Simulation summary

At the GGA-PBEsol level, Mn2FeNi [P4mm] (remark: doubtful) shows a volume of 10.5 A^3/atom.
According to GGA-PBE, NaIn [Pm-3m] has a volume of 27.3 A^3/atom. When NaIn (Fd-3m) is measured, the volume is 24.63 Å³/atom (diffraction).
At the GGA-PBEsol level, Ti3O5 [Cmcm] shows a volume of 11.3 A^3/atom. Experiment gives it a volume of 10.77 Å³/atom (diffraction).
According to SevenNet-l3i5 (machine-learned potential), RbBSe3 [P21/c] has a volume of 29.2 A^3/atom. When RbBSe3 (P21/c) is measured, the volume is 26.77 Å³/atom (diffraction).
According to DFT-LDA, YIr2Si2 [I4/mmm] has a volume of 15.8 A^3/atom. As measured, YIr2Si2 (P4/nmm) has a volume of 16.12 Å³/atom (293 K, diffraction).
At the MACE-MPA-0 (machine-learned potential) level, SrCaBrCl3 [R3m] shows a volume of 28.8 A^3/atom.
At the MACE-MPA-0 (machine-learned potential) level, Y3Fe2 [P63/m] shows a volume of 23.0 A^3/atom.
At the SevenNet-0 (machine-learned potential) level, TaAsO5 [P4/nmm] shows a volume of 13.3 A^3/atom.
According to EAM (force field), AgCuAl [P3m1] has a volume of 15.4 A^3/atom.
According to GGA-PBE, GaAlNAs [P3m1] has a volume of 16.6 A^3/atom.
At the MACE-MPA-0 (machine-learned potential) level, ordered Sn0.75Si0.25O2 [C2] shows a volume of 13.4 A^3/atom.
At the GGA-PBEsol level, CrCo [P4/mmm] shows a volume of 10.4 A^3/atom.
At the r²SCAN level, Ta2O5 [Cmmm] shows a volume of 13.8 A^3/atom. In experiments on Ta2O5 (Pmmm), the volume is 12.73 Å³/atom (diffraction).
According to GGA-PBE, MgSnSiO5 [Amm2] has a volume of 11.5 A^3/atom.
At the GGA-PBEsol level, CaCu5-type LaCo5 shows a volume of 13.8 A^3/atom. When it is measured, the volume is 14.96 Å³/atom (diffraction).
At the GGA-PBE level, Hf3SiO8 [C2/m] shows a volume of 11.4 A^3/atom.